Calculated properties

r²SCAN predicts that HgSnAsBi [R3m] has a DOS near EF (about ±0.2 eV) of 0.404 states/eV per atom.
PET-OMAD-S (machine-learned potential) predicts that LaIn3Si2 [P6/mmm, #191] has an atomic volume of 23.7 Å³/atom.
PET-MAD-S 1.6+D3(BJ) (machine-learned potential) gives BaCaTi2O6 [P4/mmm] (+1.5% biaxial strain in the (001) plane, other dimensions held) a lowest optical-branch frequency at the BZ center (negative for an imaginary mode) of -189.6 cm⁻¹.
PET-OMAD-S (machine-learned potential) gives VWSi4 [Cmmm, #65] (uniaxial strain ε = -1% along [100]) an atomic volume of 12.9 Å³/atom.
MS2 gives RbFeTe2 [C2/c] a largest on-site spin moment of 3.157 μB.
PET-OMat-S (machine-learned potential) predicts that L10 iron palladium has a formation energy from the elements of -0.06 eV per atom.
GGA-PBE predicts that Pb2YTaS6 [C2/m, #12] (in the unit cell of Pb2BiTaS6) has an electron effective mass m* of 0.47 m_0.
LDA gives PbAl2ZrO6 [Imm2, #44] a calculated energy band gap of 2.27 eV.
GGA-PBEsol predicts that D022 NbPd3 [I4/mmm] has an atomic volume of 15.0 Å³/atom. In experiments on it, the volume is 14.90 Å³/atom (diffraction).
GGA-PBEsol gives Al5BN3P3 [Cm, #8] (under 3 GPa) a largest Al–ligand distance in the first coordination shell of 2.291 Å and a change in cell volume of -2.416 %.
GGA-PBEsol gives Fe3CoB2 [Fmm2, #42] a magnetization M of 0.99 Bohr magnetons per atom.
LDA gives Ca3Al [Fm-3m, #225] a DOS near EF (about ±0.2 eV) of 0.738 states/eV per atom, a mean carrier speed at the Fermi energy of 3.925 10⁵ m/s, a Hill-averaged shear modulus GH of 15.55 GPa, an aggregate Young's modulus Y (VRH) of 39.47 GPa, a stiffness matrix element C11 of 37.79 GPa and a stiffness matrix element C12 of 23.89 GPa.
PET-OMAD-S (machine-learned potential) predicts that MgGePSb [R3m, #160] has an atomic volume of 26.3 Å³/atom.
GW (G₀W₀@PBE) gives HfZrS4 [P2/m] (+2% biaxial strain in the (100) plane) a calculated minimum direct band gap of 1.796 eV.
PBE+D3 predicts that Cu2ZnSnSSe3 [Cm, #8] (+3% (001) biaxial strain) has an atomic volume of 22.8 Å³/atom.
GGA-PBE gives LiSn3O4 [Cmmm, #65] (under 20 GPa) an atomic volume of 12.3 Å³/atom.
SCAN predicts that CuZr [R-3m, #166] (remark: doubtful: it includes the strain energy of another functional's geometry) has a formation energy from the elements of 0.19 eV per atom.
GGA-PBE predicts that ScTaO4 (scandium tantalate) [Cmc2_1, #36] has an electron effective mass m* of 2.20 m_0.
GGA-PBE gives cubic barium zirconate an atomic volume of 15.1 Å³/atom. When BaZrO3 (Pm-3m) is measured, the volume is 14.73 Å³/atom (diffraction).
PET-OMAD-S (machine-learned potential) predicts that In3AlPSb3 [Pmm2, #25] has an atomic volume of 30.7 Å³/atom.
PET-MAD-S 1.6 (machine-learned potential) gives Cs2TiWCl6 [P-3m1, #164] a stiffness matrix element C44 of 20.82 GPa, a ν_VRH of 0.247, a longitudinal sound velocity vl (polycrystalline) of 3.078 km s⁻¹, a transverse elastic wave velocity in the polycrystal of 1.784 km s⁻¹ and a ΘD (elastic) of 197.4 K.
HSE06@PBE predicts that W3MoO12 [Cm, #8] (uniaxial strain ε = -2.4% along [100]) has a calculated minimum direct band gap of 2.592 eV.
r²SCAN gives anatase TiO2 [I41/amd] a static εr of 46.9. In experiments on TiO2 (I41/amd), the static permittivity is 31 (anatase, 298 K, at 1 MHz).
GGA-PBE predicts that a freestanding sheet of Bi2SeTe2 has a hole effective mass (harmonic mean over directions) of 0.735 m_0.
LAK predicts that Fe2CoPdNi4 [C2/m, #12] (uniaxial strain ε = +1.5% along [010]) has a DOS near EF (about ±0.2 eV) of 0.394 states/eV per atom, an electron spin polarization in an energy window around EF of -36.24 % and a largest on-site spin moment of 3.260 μB.
GGA-PBEsol gives ZrPtS2Se2 [P3m1, #156] (applied [0001]–[1-100] shear of +1.5%) (remark: doubtful: the gap is so narrow that the bands may be crossed or inverted) a calculated minimum direct band gap of 0.607 eV.
MACE-MPA-0 (machine-learned potential) predicts that Li2PtH4 [I4/mmm, #139] has an atomic volume of 10.0 Å³/atom.
PBE+U gives CuAlW2O8 [P2, #3] (remark: doubtful) a hole effective mass (harmonic mean over directions) of 2.412 m_0.
GGA-PBEsol predicts that Mg3CdHg4O8 [Pm, #6] has a density of 7.800 g/cm³, a mean nearest-neighbor separation of 2.046 Å, an a of 5.980 Å, a lattice constant b of 3.405 Å, a cell parameter along the c axis of 11.97 Å and a cell angle beta (conventional cell) of 102.9 °.
SevenNet-0 (machine-learned potential) gives Pb3GeS4 [P4/mmm, #123] a formation energy from the elements of -0.41 eV per atom.
GGA-PBEsol predicts that Hf2N2O [C2/c, #15] (-2% (001) biaxial strain) has an electron effective mass m* of 0.67 m_0.
RPBE gives Li2AuAgZn2 [P-6m2, #187] a DOS near EF (about ±0.2 eV) of 0.326 states/eV per atom.